Simulation summary

Formula  Space group  Functional  Remark  Highest Γ-point phonon frequency [cm^-1]  lab value
ordered W₀.₅Mo₀.₅O₃  P1̄, No. 2  r²SCAN+U  without LO-TO splitting  1051  -
Sr2Ru3O8  C2/m  r2SCAN meta-GGA  without LO-TO splitting  620  -
Mg3Al2Si6O18  Cccm  r2SCAN meta-GGA  without LO-TO splitting  1187  -
hexagonal gadolinium oxide  P3̄m1, No. 164  r2SCAN meta-GGA  without LO-TO splitting  476  Gd2O3 (Ia-3): highest zone-centre phonon = 569 cm⁻¹ (powder, Raman)